At the HISS level, NaCrSe2 in P-3m1, no. 164 shows a net magnetic moment of 0.8 μB/atom. In the lab, NaCrSe2 (R-3m) shows a saturation moment per atom of 0.75 μB (single crystal, in a saturating field, 2 K, SQUID magnetometry).

According to DFT-PBEsol, L21 CrNi2Al has a net magnetic moment of 0.8 μB/atom.

According to DFT (LDA), Mn3ZnSeTe3 in P3m1, no. 156 has a net magnetic moment of 1.8 μB/atom.

At the TM level, MnFe3PtCo in Pmm2, no. 25 (in the MnFe3PtPd lattice) shows a net magnetic moment of 2.2 μB/atom.

At the PBEsol+U level, Sr2LuFeO6 in Fm-3m, no. 225 shows a net magnetic moment of 0.3 μB/atom.

At the DFT (LDA) level, Cs2KVBr6 in Fm-3m, no. 225 (ferromagnetic (001) planes stacked antiferromagnetically) shows a net magnetic moment of 0.0 μB/atom.

According to AM05, BaTi2AlO6 in Cm has a net magnetic moment of 0.1 μB/atom.

According to DFT-r2SCAN, YCu2O4 in I41/a, no. 88 ((001) plane strained biaxially by +1.5%) has a net magnetic moment of 0.1 μB/atom.

At the TASK level, CoNi2Pd in P4/mmm, no. 123 (in the CoPt2Pd lattice) shows a net magnetic moment of 1.0 μB/atom.

According to DFT-PBEsol, CuZrF6 in I4/m, no. 87 has a net magnetic moment of 0.1 μB/atom.

According to r²SCAN+rVV10, Fe6InGaB in P-6, no. 174 (FM state) has a net magnetic moment of 1.7 μB/atom.

According to optB86b-vdW, USn in P63/mmc has a net magnetic moment of 1.4 μB/atom.

According to DFT-HSE06, FePt3 in I4/mmm has a net magnetic moment of 1.2 μB/atom. When Fe0.25Pt0.75 (alloy, Fm-3m) is measured, the saturation moment per atom is 0.94 μB (4.2 K, magnetization).

According to r²SCAN+rVV10, O'3-NaNiO2 in C2/m, no. 12 ((001) plane strained biaxially by -1.5%) has a net magnetic moment of 0.2 μB/atom.

At the EV93 level, BaFe3O4 in Cmmm, no. 65 (remark: doubtful) shows a net magnetic moment of 1.0 μB/atom.

According to MS0, CoPt2Ni5 in I4/mmm has a net magnetic moment of 0.8 μB/atom.

According to TM, NbCrP in P-62m, no. 189 has a net magnetic moment of 0.0 μB/atom.

At the BLYP level, Fe3Ni in Immm, no. 71 shows a net magnetic moment of 2.1 μB/atom.

According to DFT-PBEsol, Pt2Ni in Immm, no. 71 (ferromagnetic (110) planes stacked antiferromagnetically) has a net magnetic moment of 0.0 μB/atom.

According to rMGGAC, La2Rh4FeSb3 in P-4m2, no. 115 (in the La2Rh4FeAs3 lattice) has a net magnetic moment of 0.3 μB/atom.

At the DFT-PBEsol level, Ni7Co in R-3m, no. 166 shows a net magnetic moment of 0.7 μB/atom.

According to DD-r²SCANH, MnTiF6 in Fm-3m, no. 225 (-1.5% biaxial strain in (111), no Poisson relaxation) has a net magnetic moment of 0.6 μB/atom.

At the DFT-PBEsol level, trirutile Fe2TeO6 shows a net magnetic moment of 0.3 μB/atom.

According to WC, CoPt2Ni3 in Pmmm, no. 47 (4 GPa) has a net magnetic moment of 0.8 μB/atom.

At the WC level, FeCoIn in P3m1, no. 156 shows a net magnetic moment of 1.1 μB/atom.

At the DFT-PBEsol level, Co4PdPt3 in Cm, no. 8 ([100]–[010] shear strain: +0.75%) shows a net magnetic moment of 1.1 μB/atom.

According to DFT-PBEsol, RhNi3Cu4 in I4/mmm (at 5 GPa) has a net magnetic moment of 0.2 μB/atom.

According to BEEF-vdW, Fe3PtPdNi7 in Pmmm, no. 47 ([010]–[001] shear strain: +1.8%) has a net magnetic moment of 1.1 μB/atom.

According to DFT (LDA), PdPt2Ni4 in C2/m, no. 12 has a net magnetic moment of 0.5 μB/atom.

At the r²SCAN+rVV10 level, Ru4Ag2CuNi5 in Cm (Cm order with 44% unlike pairs) shows a net magnetic moment of 0.9 μB/atom.

According to DFT-PBEsol, IrCo5Ni4 in P3m1, no. 156 (2.5 GPa) has a net magnetic moment of 1.1 μB/atom.

According to PBEsol+SOC, NpCuSbO in P4/nmm, no. 129 has a net magnetic moment of 0.7 μB/atom.